First-principles data

With SevenNet-0 (machine-learned potential), we obtain for HfTaMoSi6 (P2) a cell volume per atom of 14.7 Å³ per atom. Measurements on CuSbSe2 (Pnma) find an optical gap of 1.04 eV (taken as an indirect gap, at an unstated temperature, by diffuse reflectance, on a powder). Calculations on příbramite (CuSbSe2) (Pnma) (-1% biaxial strain in the (010) plane) with GLLB-SC yield a theoretical band gap Eg of 1.33 eV. With PBE, we obtain for YGaN₂ (P4̄m2, no. 115) a cell volume per atom of 15.0 Å³ per atom. With GFN1-xTB (tight binding), we obtain for Sn₇C (P4̄3m, no. 215) (remark: without LO-TO splitting) a highest Γ-point phonon frequency of 484 1/cm. Calculations on Ti₂V₃MoN₆ (P3m1, no. 156) (under 15 GPa) with vdW-DF-cx yield a cell volume per atom of 8.7 Å³ per atom. Calculations on Ga₂PCl (Pmn2₁, no. 31) with PBE yield a theoretical band gap Eg of 0.27 eV. In experiments on unstrained MnO2 (P42/mnm), the volume is 9.26 Å³/atom (diffraction). With SevenNet-l3i5 (machine-learned potential), we obtain for manganese(IV) oxide (P4₂nm, no. 102) ((001) biaxial strain, ε = -2%) a cell volume per atom of 9.5 Å³ per atom. In experiments on unstrained LiAsO3 (C2/c), the density is 3.66 g/cm³ (single crystal, pycnometry). Calculations on lithium metaarsenate (R3̄c, no. 167) ((0001) biaxial strain, ε = +0.5%) with PBEsol yield an a-axis lattice constant of 5.141 Å, a unit-cell edge length c of 14.55 Å, a D_calc of 3.886 g/cm^3, a mean nearest-neighbour (NN) spacing of 1.757 Å, a minimum first-shell distance around Li of 2.119 Å and a longest center-to-vertex distance in the Li coordination polyhedron of 2.119 Å. With PBEsol, we obtain for Ru₄Rh₂CoCuAl₈ (Cmmm, no. 65) a D_calc of 7.601 g/cm^3, a mean nearest-neighbour (NN) spacing of 2.530 Å, an a-axis lattice constant of 5.947 Å, a lattice parameter b of 11.68 Å, a unit-cell edge length c of 5.964 Å and a mean distance d_avg of the 8 nearest atoms from the Cu site of 2.601 Å. With LDA, we obtain for NbReSe₃Te (P3m1, no. 156) a cell volume per atom of 21.0 Å³ per atom. With HSE06@PBE, we obtain for AlB7N8 (Pmm2) (at 2 GPa) a theoretical band gap Eg of 3.40 eV. With PW91, we obtain for NbMoGa₁₀ (R3̄, no. 148) (remark: doubtful: it includes the strain energy of another functional's geometry) an E_form of -0.10 eV per atom. With LDA, we obtain for HfTiSi₄ (Amm2, no. 38) a density of states N(E) averaged over approximately EF ± 0.2 eV of 0.231 states/eV per atom. Calculations on Ni2GeSi (Pmc21) with SevenNet-0 (machine-learned potential) (remark: without LO-TO splitting) yield a highest Γ-point phonon frequency of 336 1/cm. Calculations on IrCoNi2Si4 (Pm) with PET-OMat-S (machine-learned potential) yield a G_VRH of 70.75 GPa, an E_VRH of 187.3 GPa, a polycrystalline Poisson's ratio ν (Hill average) of 0.324, a polycrystalline P-wave velocity of 5.871 km/s, a transverse sound velocity vt of the polycrystalline aggregate of 2.998 km/s and a Debye temperature derived from elastic moduli of 428.8 K. Calculations on Li2IrIn (F-43m) with PET-OMAD-S (machine-learned potential) yield an E_form of -0.25 eV per atom. With PBE0@PBE, we obtain for Sr₃ZrHf₂O₉ (P4/mmm, no. 123) ((001) biaxial strain, ε = +3%) a theoretical band gap Eg of 5.89 eV. Calculations on GeSi2 (P3m1) (-2.4% biaxial strain in the (11-20) plane) with revPBE yield a softest optical mode frequency at q = 0 (negative if unstable) of 69.70 1/cm. Calculations on Sn₂Pb₃SeTe₄ (Cm, no. 8) with PBE (remark: doubtful: the gap is so narrow that the bands may be inverted) yield a mh* (harmonic average over directions) of 0.105 mₑ. Calculations on BaTiNi₂Sb₂ (R3m, no. 160) (+1% axial strain in the [0001] direction) with MACE-MPA-0 (machine-learned potential) yield a total energy per atom referenced to zero strain of 0.567 meV atom⁻¹ and a stress along the uniaxial loading direction (positive for tension) of 0.786 GPa. With PBEsol, we obtain for MgCd2ZnTe4 (Pm) (remark: without LO-TO splitting) a highest Γ-point phonon frequency of 259 1/cm. Experimentally, Mg3As2 (cubic, Ia-3) has a band gap of 2.6 eV. With rSCAN, we obtain for trimagnesium diarsenide (Pn3̄m, no. 224) a theoretical band gap Eg of 1.21 eV. As measured, YTaO4 (phase not stated) has a density of 7.5 g/cm³ (Nb-activated phosphor). Calculations on yttrium orthotantalate (Imm2, no. 44) with PBEsol yield a D_calc of 4.257 g/cm^3 and a mean nearest-neighbour (NN) spacing of 1.938 Å. As measured, Sr2CuWO6 (I4/m) at ambient pressure has an ordered moment of 0.57 μB (for Cu, 3 K, high-flux neutron powder diffraction). Calculations on strontium copper tungstate (Fm3̄m, no. 225) (under 2 GPa) with PBE yield a density of states N(E) averaged over approximately EF ± 0.2 eV of 0.197 states/eV per atom, a spin polarisation near the Fermi level of -96.22 % and a largest atomic spin magnetic moment of 0.636 Bohr magnetons. Calculations on rock-salt TiN (Fm-3m) (-4.5% biaxial strain in the (001) plane) with LDA yield a softest optical mode frequency at q = 0 (negative if unstable) of 477.1 1/cm. With PET-OMat-S (machine-learned potential), we obtain for Hg₄CBr₄ (I4/mmm, no. 139) a cell volume per atom of 23.3 Å³ per atom. Calculations on NbSeTe (P6₃mc, no. 186) with rev-vdW-DF2 yield a density of states N(E) averaged over approximately EF ± 0.2 eV of 1.027 states/eV per atom, a G_VRH of 20.46 GPa, an E_VRH of 52.57 GPa, a C11 of 118.4 GPa, a C12 of 38.62 GPa and a C13 of 8.09 GPa. When unstrained BaZrO3 (cubic perovskite, Pm-3m) is measured, the highest zone-centre phonon is 520 cm⁻¹ (ceramic, IR spectroscopy). Calculations on cubic perovskite barium zirconium oxide (+1% axial strain in the [111] direction) with PBE (remark: without LO-TO splitting) yield a highest Γ-point phonon frequency of 469 1/cm. Calculations on ZnCrF₆ (R3̄, no. 148) (fixed ZnPtF₆ cell) with PBE yield a total magnetic moment per atom of 0.25 μB/atom. With PBEsol, we obtain for LiAg₂CuSe₂ (P6̄m2, no. 187) an a-axis lattice constant of 4.410 Å, a unit-cell edge length c of 5.810 Å, a D_calc of 7.538 g/cm^3 and a mean nearest-neighbour (NN) spacing of 2.657 Å. Calculations on ScInN2 (P4/mmm) (+0.5% uniaxial strain along [001]) with LDA yield a cell volume per atom of 11.6 Å³ per atom. With PBE, we obtain for AgCuBr₂ (R3m, no. 160) a theoretical lowest direct bandgap of 0.385 eV.